| Crystal | Symmetry | System | measured | Functional | Remark | Result |
|---|---|---|---|---|---|---|
| AgZn3 | I4/mmm, tetragonal | lattice fixed to that of PdZn3 | - | HSE03+SOC | doubtful | mean Fermi velocity ⟨vF⟩ 12.70 10⁵ m/s |
| B2Ga2Al3P7 | R3m, rhombohedral | - | - | HSE06 | - | computed minimum vertical band gap 1.858 eV |
| InGaN2 | R3m, rhombohedral | - | - | PBEsol | without LO-TO splitting | ω_max(Γ) 682 cm⁻¹ |
| 1T-platinum disulfide | - | [1-100], [0001] shear strain component = +2.25% | unstrained PtS2 (P-3m1): band gap = 0.7 eV (powder, quoted from Hulliger) | HSE06+D3 | - | computed VBM–CBM gap 1.4 eV |